Simulation summary

Calculations on Cd3HgSTe3 in R3m with DFT (r2SCAN) yield a calculated band gap of 0.8 eV.
Calculations on CrMoO6 in P4/mbm with PET-OMat-S (machine-learned potential) yield a mean atomic volume of 13 Å³ per atom.
With DFT (r2SCAN), we obtain for ordered Ga1.5In0.5O3 in R3 a calculated band gap of 2.5 eV. In the lab, Ga1.5In0.5O3 (alloy) shows a band gap of 4.55 eV (film).
Calculations on cotunnite-type PbBr2 in Pnma with hybrid DFT (HSE06) yield a calculated lowest direct bandgap of 4.194 eV. Experiment gives PbBr2 (Pnma) an optical gap of 3.93 eV (8 K, two-photon excitation spectroscopy).